Simulation summary

We ran DFT-PBEsol on VMo₂O₈ (P3̄m1, trigonal) and found that its volume per atom is 15.1 Å³ per atom.
When Ca6SiGeO2 (P4/mmm) is calculated with SevenNet-l3i5 (machine-learned potential), the volume per atom is 21.2 Å³ per atom.
When YbRu3B2 (P6/mmm) is calculated with DFT (r2SCAN), the volume per atom is 12.9 Å³ per atom. In experiments on it, the volume is 12.89 Å³/atom (diffraction).
We ran PET-OMat-S (machine-learned potential) on VAl₁₂ (Im3̄, cubic) and found that its volume per atom is 16.7 Å³ per atom.
When YPdGa (P6̄2m, hexagonal) is calculated with CHGNet 0.3.0 (machine-learned potential), the volume per atom is 20.1 Å³ per atom.
When Sn₂Ge₂Si₃ (R3m, rhombohedral) is calculated with SCAN, the volume per atom is 24.8 Å³ per atom.
When B₄As₃N (P4̄3m, cubic) is calculated with GFN1-xTB (tight binding), the volume per atom is 11.3 Å³ per atom.
We ran SevenNet-0 (machine-learned potential) on Pd₄Ni₄Pt (I4/mmm, tetragonal) and found that its volume per atom is 13.6 Å³ per atom.
We ran HISS on VCoGe₂ (P4/nmm, tetragonal) (+0.5% biaxial strain parallel to (001)) and found that its volume per atom is 13.2 Å³ per atom.
When P (Pm-3m) (at 5 GPa) is calculated with rVV10, the volume per atom is 14.6 Å³ per atom. Experimentally, P (Cmce) at ambient pressure has a volume of 19.03 Å³/atom (293 K, diffraction).
When TiSn₂NbSe₃S₅ (Pm, monoclinic) is calculated with r2SCAN+D3(BJ), the volume per atom is 22.9 Å³ per atom.
We ran BEEF-vdW on CdI2-type hafnium disulfide and found that its volume per atom is 24.2 Å³ per atom.
We ran DFT-PBEsol on Ti₂NbSn (Cmcm, orthorhombic) and found that its volume per atom is 17.5 Å³ per atom.
When MgCd₃Te₄ (Pm3̄m, cubic) is calculated with PET-OMat-S (machine-learned potential), the volume per atom is 28.4 Å³ per atom.
When Pd₅SnTe₂ (I4/mmm, tetragonal) (+1% biaxial strain parallel to (001)) is calculated with r2SCAN+D3(BJ), the volume per atom is 19.8 Å³ per atom.
When Mn₅Fe (Amm2, orthorhombic) is calculated with DFT (r2SCAN), the volume per atom is 10.3 Å³ per atom.
We ran vdW-DF-cx on Zr2O (P-3m1) and found that its volume per atom is 15.9 Å³ per atom.
When MnFe5Pd2 (Pmmm) (+2% biaxial strain in the (001) plane) is calculated with DFT (r2SCAN), the volume per atom is 13.4 Å³ per atom.
We ran DFT (r2SCAN) on Na₂LiCa₆N₃S₃ (C2/m, monoclinic) and found that its volume per atom is 19.2 Å³ per atom.
When Si4H11NO2Te (Pmn21) is calculated with r2SCAN+D3(BJ), the volume per atom is 13.8 Å³ per atom.
When B1 calcium sulfide is calculated with AM05, the volume per atom is 22.6 Å³ per atom. When CaS (Fm-3m) is measured, the volume is 23.03 Å³/atom (diffraction).
We ran SevenNet-l3i5 (machine-learned potential) on Mg₄Ta₂O₉ (P321, trigonal) and found that its volume per atom is 11.5 Å³ per atom. As measured, Mg4Ta2O9 (P-3c1) has a volume of 10.82 Å³/atom (diffraction).
When C2As2F12N2Te4 (P21/c) (at 1 GPa) is calculated with r2SCAN+D4, the volume per atom is 17.5 Å³ per atom.
When AgSbSe (Pnma, orthorhombic) is calculated with PET-OMat-S (machine-learned potential), the volume per atom is 30.2 Å³ per atom.